Simulation summary

Compound & Symmetry & System & Theory & Remark & Result & measured \\
\hline
K$_2$HgO$_2$ & I4/mmm, #139 & - & PET-MAD-S 1.6+D3(BJ) (machine-learned potential) & - & volume 20.8 Å³/atom & volume = 21.42 Å³/atom (diffraction) \\
MgAlSi & P4/nmm, #129 & - & PBE+D3(BJ) & - & lowest optical phonon at the zone centre (negative if imaginary) 131.8 cm⁻¹ & - \\
rock-salt cadmium telluride & - & - & DFT-PBEsol & without LO-TO splitting & highest zone-center phonon 85 cm-1 & CdTe (F-43m): highest zone-centre phonon = 141 cm⁻¹ (Raman scattering) \\
TiNbN$_2$ & P$\bar{3}$m1, #164 & - & DFT-PBEsol & - & elastic constant C33 645.8 GPa; elastic constant C44 117.8 GPa; Poisson's ratio (Hill average) 0.276; longitudinal speed of sound in a polycrystal 8.711 km/s; transverse speed of sound in a polycrystal 4.846 km/s; elastic Debye temperature 748.5 K & - \\
K4H3F & Pm-3m & - & DFT-PBEsol & - & volume 20.5 Å³/atom & - \\
rock-salt sodium chloride & Fm$\bar{3}$m, #225 & -0.75% biaxial strain in the (001) plane & DFT (LDA) & - & energy relative to the unstrained cell 0.560 meV/atom; mean in-plane stress, positive in tension -0.608 GPa & - \\
rhodium aluminide & P6$_3$/mmc, #194 & - & PET-OMat-S (machine-learned potential) & - & volume 14.2 Å³/atom & - \\
B$_2$NAs & P$\bar{4}$m2, #115 & +2% biaxial strain in the (001) plane & DFT-HSE06 & - & computed smallest direct gap 0.839 eV & - \\
beryllium telluride & F$\bar{4}$3m, #216 & -1.6% biaxial strain in the (001) plane & PET-MAD-S 1.6 (machine-learned potential) & - & volume 22.2 Å³/atom & - \\
Mo$_2$RuCu & P4mm, #99 & on the lattice of Ti2RuCu & DFT-PBEsol & - & computed band gap 0.00 eV & - \\
AlBAs$_2$ & P$\bar{4}$m2, #115 & at 6 GPa & GW (G₀W₀@PBE) & - & computed smallest direct gap 1.221 eV & - \\
Ba$_2$BeN$_2$ & I4/mmm, #139 & - & DFT-r2SCAN & - & density 5.069 g/cm³; mean distance to the nearest neighbour 2.004 Å; lattice constant a 4.103 Å; lattice constant c 12.13 Å; mean distance from the Be site to its 2 nearest neighbours 1.540 Å & - \\